DFT results

DFT (r2SCAN) gives In₂CaP₂ (P6₃/mmc, no. 194) a mass density of 4.44 g/cm³, an energy above the convex hull of competing phases of -69 meV/atom and a crystal binding energy relative to isolated atoms of 3.51 eV atom⁻¹.
DFT (r2SCAN) predicts that Rb(AsF3)(BF4) (R3) has a calculated band gap of 6.95 eV.
DFT (r2SCAN) gives MgRa₂F₆ (Fm-3m, no. 225) a magnetic moment of 0.00 μB/atom.
a calculation of effective masses (r²SCAN on HSE06's structure, without spin-orbit coupling) gives ThPb₂O₄ (P-3m1, no. 164) a ⟨mh*⟩ (r²SCAN) of 2.43 m_e, a m*_DOS,e of 0.59 m_e, an electron effective mass in the lightest direction of 0.42 m_e, an electron effective mass in the heaviest direction of 0.60 m_e, a splitting between the lowest and next conduction bands at the conduction band minimum of 2.75 eV and a valence-band DOS effective mass of 9.50 m_e.
r²SCAN+rVV10 gives chalcopyrite MgSiAs₂ (I-42d, no. 122) a mass density of 3.62 g/cm³ and a crystal binding energy relative to isolated atoms of 3.60 eV atom⁻¹.
DFT (r2SCAN) predicts that CsCl-type GaCo has a solar absorption efficiency of a flat surface of 48 %, a quasi-static Q_LSPR (−ε1/ε2) at 555 nm of 0.00, a reflectivity at 555 nm of 47 %, a light transmittance τv of a layer of thickness 10 nm under daylight illumination of 30 %, a variation of reflectance R with polarisation at 555 nm of 4 points and an intermediate-to-maximum principal plasma frequency ratio of 1.
phonons alone in r²SCAN, at 300 K gives Pd₃Zr (Pm-3m, no. 221) a mean free path of conduction electrons at room temperature with the r2SCAN meta-GGA of 43.6 nm.
r²SCAN+rVV10 predicts that LaCaBa₂Sb₃ (P3c1, no. 158) (temperature: 300) has a c-axis κ_lat at room temperature from first-principles Boltzmann transport (r²SCAN) of 0.94 W m-1 K-1.
PBEsol with the coupling to phonons gives A15 GaMo₃ (Pm-3n, no. 223) a linear specific heat coefficient of 6.62 mJ/(mol K²).
r²SCAN+rVV10, for the best-conducting or the mean polarisation predicts that K2TlTe6 (Imm2) (remark: above a zero of ε1 at 0.91 eV that is too damped to count) has a lowest plasmon energy ħω_p (highest-conductivity or averaged polarization) of 12.19 eV.
DFT (r2SCAN) gives GaCu₂Ba (P6₃/mmc, no. 194) a mass density of 6.18 g/cm³, an energy above the convex hull of competing phases of 4 meV/atom, a crystal binding energy relative to isolated atoms of 3.42 eV atom⁻¹ and an electronic DOS g(EF) of 0.48 per eV per atom.
the Bethe-Salpeter equation (on r²SCAN's bands) predicts that BaSrTiGeO6 (Pmmm) has a S1 exciton binding energy (BSE) of 0.563 eV, an energy of the first bright exciton relative to the lowest singlet exciton of 302 meV, a total oscillator strength f_tot of the first bright exciton of 0.46 per nm³, an oscillator strength of the first bright exciton along its strongest polarization direction of 1.4 per nm³ and an exciton singlet–triplet splitting of 111.3 meV.
Experimentally, SeO2 (P42/mbc) has a volume of 14.75 Å³/atom (286 K, diffraction). r²SCAN+rVV10 gives SeO2 (Pna21) a cell volume per atom of 14.4 Å3/atom.
DFT (r2SCAN) predicts that GaNbScC (P-6m2, no. 187) has a mass density of 5.90 g/cm³, an energy above the convex hull of competing phases of 39 meV/atom, a crystal binding energy relative to isolated atoms of 5.90 eV atom⁻¹ and an electronic DOS g(EF) of 0.32 per eV per atom.
DFT (r2SCAN) gives Ni₂Ca₆Si (P-3m1, no. 164) a cell volume per atom of 31.8 Å3/atom.
a calculation of effective masses (r²SCAN on HSE06's structure, without spin-orbit coupling) gives LiNbO3-type TiZnO₃ (R3c, no. 161) a mean hole effective mass mh* of 2.642 m_e, a m*_DOS,e of 14.583 m_e, an electron effective mass in the lightest direction of 2.25 m_e, an electron effective mass in the heaviest direction of 3.73 m_e, a splitting between the lowest and next conduction bands at the conduction band minimum of 0.28 eV and a valence-band DOS effective mass of 4.283 m_e.
r²SCAN+D4 predicts that SbOBr (C2/c, no. 15) has a mass density of 4.92 g/cm³.
G0W0 with spin-orbit coupling gives TaLi₅Si₂O₉ (P4mm, no. 99) a calculated band gap of 5.95 eV.
r²SCAN+rVV10 gives BiBa (Cmmm, no. 65) a magnetic moment of 0.00 μB/atom.
hybrid DFT (HSE06) gives CsCuMg2Te3 (Ama2) a calculated smallest direct gap of 1.70 eV and a bandgap calculated with spin–orbit coupling (SOC) of 1.66 eV.
DFT (r2SCAN) predicts that Nb₂CP MAX phase has a min. plasma freq. over all directions of 4.96 eV, a maximum directional plasma frequency ωp,max of 5.61 eV, an rms Fermi velocity of 6.42 10⁵ m/s, a ρλ figure of merit of 12.4 10⁻¹⁶ Ω m², a best-axis ρλ product of 11.4 10⁻¹⁶ Ω m² and a highest ρλ among the transport axes of 12.9 10⁻¹⁶ Ω m².
DFT (PBEsol) gives HfLuSbTe (R3m, no. 160) (wavelength: 800, thickness: 10) a C* value in CIELAB colour space of 8, a solar absorption efficiency of a flat surface of 48 %, a light transmittance τv for a 10-nm-thick layer of 38 % and a width of the spectral range with hyperbolic behavior of 0.00 eV.
DFT (r2SCAN) predicts that CoThB (P4/nmm, no. 129) has a width of the spectral range with hyperbolic behavior of 0.00 eV, a C* value in CIELAB colour space of 1, a L* value of 79, a color coordinate a* of 0.00, a CIE b* of 0.00 and a minimum plasma frequency over polarization directions of 3.00 eV.
hybrid DFT (HSE06) predicts that InPd₂Zr₂Sb (I-42d, no. 122) has a calculated smallest direct gap of 0.66 eV.